Calculated properties

Task: estimate the PBEsol result for Si<sub>2</sub>GeO<sub>6</sub> in C222 (-2% biaxial strain in the (100) plane).
Answer: total energy per atom referenced to zero strain 6.153 meV/atom and average in-plane stress (σ<sub>xx</sub> + σ<sub>yy</sub>)/2 (tensile > 0) -3.276 GPa

Q: What does LDA+U give for TiVO<sub>4</sub> in Pc (+1.5% uniaxial strain along [001], other dimensions held)?
A: The maximum spin magnetic moment on a single atom is 1.015 μ_B.

Q: What does PBEsol give for a two-dimensional (2D) nanosheet of hafnium diselenide?
A: The E<sub>form</sub> is -1.31 eV/atom.

Q: What does PBEsol give for TaVCo4 in F-43m?
A: The E<sub>form</sub> is -0.17 eV/atom.

Q: What does PBEsol give for GeSi<sub>3</sub> in R3m (+2.4% uniaxial strain along [0001], other dimensions held)?
A: The m<sub>e</sub>* is 0.27 m₀.

Q: What does PET-MAD-S 1.6 (machine-learned potential) give for Hf2ZrNb2N5 in I4mm?
A: The elastic modulus C<sub>44</sub> is 54.55 GPa, the ν (Hill average) is 0.304, the longitudinal sound velocity v<sub>l</sub> (polycrystalline) is 6.067 km s⁻¹, the transverse sound velocity v<sub>t</sub> of the polycrystalline aggregate is 3.220 km s⁻¹ and the Debye temperature Θ<sub>D</sub> from the average sound velocity is 475.6 K.

Q: What does PBE+U give for Ca<sub>3</sub>Ti<sub>2</sub>VO<sub>9</sub> in Cmcm?
A: The maximum spin magnetic moment on a single atom is 0.970 μ_B.

Q: What does HSE06@PBE give for Al<sub>4</sub>SeS<sub>3</sub> in P3m1 (on the lattice of Ga4SeS3)?
A: The theoretical smallest direct gap is 3.048 eV.

Task: estimate the GFN1-xTB (tight binding) result for In<sub>5</sub>P<sub>3</sub>As<sub>2</sub> in R3m.
Answer: average volume per atom 27.1 A^3/atom

Task: estimate the PET-OMat-S (machine-learned potential) result for rocksalt copper(II) oxide (on the lattice of NiO).
Answer: longitudinal sound velocity v<sub>l</sub> (polycrystalline) 5.051 km s⁻¹, transverse sound velocity v<sub>t</sub> of the polycrystalline aggregate 1.361 km s⁻¹ and Debye temperature Θ<sub>D</sub> from the average sound velocity 218.8 K
In experiments on unstrained CuO (C2/c), the Debye temperature is 390 K (calorimetric, low-temperature heat capacity).

Task: estimate the MACE-MPA-0 (machine-learned potential) result for Pb<sub>3</sub>Ti<sub>2</sub>SnO<sub>9</sub> in Pm (-1.6% uniaxial strain along [010]).
Answer: average volume per atom 14.7 A^3/atom

Q: What does PBE+D3(BJ) give for Al<sub>3</sub>B<sub>3</sub>As<sub>4</sub>P<sub>2</sub> in Amm2?
A: The E<sub>form</sub> is 0.41 eV/atom.